PBE+rVV10L gives SnSeTe (P-3m1) an enthalpy of formation of -0.1 eV/atom.
As measured, MoSSe (P3m1) has a = 3.25 Å (film, 1 layer, 13 K, STM height profile). PBE+D3(BJ) predicts that MoSSe (P3m1) ((0001) in-plane biaxial strain of -3%) has a cell length a of 3.113 Å, a lattice constant c of 25.07 Å, a mass density of 6.532 g/cm³, a nearest-neighbor distance averaged over all atoms of 2.435 Å, a distance from selenium to the closest atom in its first coordination shell of 2.499 Å and a maximum distance from Se to its first-shell neighbors of 2.506 Å.
GGA-PBE gives CdHg5Te6 (Pm) (remark: doubtful) a modulus of rigidity (Hill average) of 9.91 GPa, a Hill-averaged Young's modulus of 27.11 GPa, a ν (Hill average) of 0.368, a polycrystalline longitudinal sound velocity of 2.588 km s⁻¹, a S-wave velocity of the polycrystalline material of 1.182 km s⁻¹ and a Debye temperature from elastic wave velocities of 119.3 K.
When Al2Se3 (Cc) is measured, the volume is 24.63 Å³/atom (diffraction). GGA-PBEsol predicts that Al2Se3 (Cc) has an average volume per atom of 25 Å3/atom.
LDA predicts that CoZnO2 (P3m1) (-3% (0001) biaxial strain, out-of-plane dimension fixed) (remark: not the ground state; doubtful: the average over energy may be far from the value at the Fermi level itself, and can even change the other way) has an electronic density of states near the Fermi level (within about 0.2 eV) of 0.510 states/eV per atom.
r²SCAN predicts that WTi3Si3Ge (Pm) ((001) in-plane biaxial strain of -1.2%) has a maximum distance from Si to its first-shell neighbors of 2.982 Å and a strain perpendicular to the (001) plane of 0.855 %.
LDA predicts that Fe7Ni (C2/m) (-1% biaxial strain in the (001) plane) has a maximum distance from Ni to its first-shell neighbors of 2.388 Å and a strain perpendicular to the (001) plane of 0.636 %.
GGA-PBEsol predicts that ZrTi2CrC4 (C2/m) ((001) in-plane biaxial strain of -0.5%) has a magnetization M of 0.1 μB per atom.
GGA-PBEsol predicts that Si3GeSn2 (Imm2) ([010] axis strained uniaxially by +1.5%) has an electronic density of states near the Fermi level (within about 0.2 eV) of 0.104 states/eV per atom, an E_strained − E_unstrained of 1.618 meV/atom and a uniaxial stress (tension positive) of 1.298 GPa.
revPBE gives MgB2C2 (P-3m1) an enthalpy of formation of 0.0 eV/atom.
TPSS gives ordered W0.25Mo0.75S2 (P63/mmc) an average electron effective mass of 0.89 m₀.
PET-MAD-S 1.6 (machine-learned potential) predicts that ordered Ge0.5Si0.5O2 (P21/c) ((010) in-plane biaxial strain of -1.2%) has an E_strained − E_unstrained of 3.855 meV/atom and a mean in-plane stress σ_∥ (positive = tensile) of -6.051 GPa.